monoclinic ordered Ge0.5Si4.5C in Pm, Ga substituting for Si (Ga_Si) (site 3 of 9), 1/18 substitution; DFT (PBEsol); ΔE_sub -0.18 eV
alpha-GeSe; rVV10; volume per atom 25.0 Å^3/atom; vs lab value: volume = 22.57 Å³/atom (diffraction)
wurtzite MgTe(10-10) slab, thickness t = 15.8 Å; r2SCAN+D4; electron affinity 2.98 eV
hexagonal Ni4InSb in P-6m2, neutral Ni vacancy (V_Ni) (next to 2 In, 6 Ni and 3 Sb), 36-site supercell, all Δμ = 0 relative to the elemental phases; DFT (r2SCAN) (remark: doubtful: it includes the strain energy of another functional's geometry); energy of formation -0.17 eV
In3P2Sb in Imm2; DFT (PBE); volume per atom 29.5 Å^3/atom
wurtzite CdSe(10-10) slab in P63mc, thickness t = 11.1 Å; HSEsol; calculated direct gap E_g,dir 2.047 eV; vs lab value: bulk CdSe (P63mc): band gap = 1.73 eV (bulk)
Janus SnSSe in P3m1; PBE+D3(BJ); formation energy -0.45 eV atom⁻¹
cubic CsCl(110) slab in Pm-3m, thickness t = 8.4 Å; PET-OMat-S (machine-learned potential); surface energy σ 0.14 J/m^2